BaCo2P2O8 (R-3): calculated and measured properties

Lattice constant a. Calculations give 4.82 Å with DFT-PBE and 4.834 Å with DFT (r2SCAN). Experiment gives 4.855 Å (298 K, diffraction).

Volume. Calculations give 12.81 Å³/atom with MACE-MPA-0 (machine-learned potential), 12.47 Å³/atom with DFT-PBE, 12.2 Å³/atom with r²SCAN+U and 12.14 Å³/atom with DFT (r2SCAN). Measurements give 12.15 Å³/atom (298 K, diffraction).

Lattice constant c. Calculations give 23.38 Å with DFT (r2SCAN) and 24.18 Å with DFT-PBE. In the lab it is 23.1 Å (4.2 K) and 23.216 Å (298 K).